Calculated properties

[r2SCANh] Ba5 O15 Ta4 [P3̄m1]: computed band gap = 4.45 eV [experiment: band gap 4.5 eV (powder, diffuse reflectance)]
[HSEsol] rhombohedral KIO3 [R3m]: computed band gap = 3.66 eV [experiment: KIO3 (P1): optical gap 4.02 eV (single crystal, 298 K, optical absorption edge)]
[QSGW with the vertex] Na2 O11 Ta4 [R3̄c], geometry: r2SCAN: computed band gap = 6.31 eV [experiment: band gap 4.1 eV (powder, UV-vis diffuse reflectance)]
[PBEsol] cristobalite-type boron phosphate [I4̄]: computed band gap = 7.33 eV
[r2SCAN0] tetragonal CsO2 [I4/mmm]: computed band gap = 3.42 eV
[B3LYP] tetragonal bismuth oxybromide [P4/nmm], geometry from r2SCAN plus rVV10 nonlocal correlation (remark: it relaxed far from the starting structure): computed band gap = 3.49 eV [experiment: band gap 2.8 eV (matlockite (PbFCl type), approximate)]
[QSGW with the vertex] marcasite ruthenium diphosphide, geometry: r2SCAN: computed band gap = 0.87 eV [experiment: optical gap 1.0 eV (ceramic, 298 K, approximate, sintered, diffuse reflectance)]
[optB88-vdW] Ag1 Se2 Tl1 [P3̄1m]: computed band gap = 0.00 eV [experiment: Ag1 Se2 Tl1 (phase not stated): band gap 0.72 eV]
[B3LYP] rhombohedral antimony triiodide (remark: it relaxed far from the starting structure): computed band gap = 3.77 eV [experiment: band gap 2.3 eV]
[r2SCANh] Ba2YCu4O8 [Cmmm]: computed band gap = 0.00 eV
[G0W0@r2SCAN, plus r2SCAN's shift by spin-orbit coupling] α-cesium antimony chloride [P321], geometry from r2SCAN plus rVV10 nonlocal correlation: computed band gap = 3.64 eV [experiment: optical gap 2.86 eV (single crystal, 295 K, UV-vis absorption edge)]
[OFR2] Tl4Nb2S11 [P-1]: computed band gap = 1.23 eV
[r2SCAN0] CdSb (cadmium antimonide) [Pbca], geometry from r2SCAN plus rVV10 nonlocal correlation: computed band gap = 1.27 eV [experiment: band gap 0.5 eV]
[r²SCAN] rutile-type manganese(II) fluoride: computed band gap = 2.97 eV [experiment: band gap 9.0 eV (rutile)]
[SCAN] B1 Bi3 O9 Te1 [P6₃]: computed band gap = 3.15 eV
[QSGW with the vertex] layered lithium cobalt oxide, DFT+U geometry obtained with the r2SCAN functional: computed band gap = 3.40 eV